Calculated properties

Ba3InAs3 [Pnma, #62] by r2SCAN => volume 34 A^3/atom; vs experiment: volume 32.86 Å³/atom (diffraction)
HgCd4Te5 [R3m, #160], neutral Te vacancy defect by r2SCAN+rVV10 => change in total supercell magnetisation on introducing a vacancy 0.00 Bohr magnetons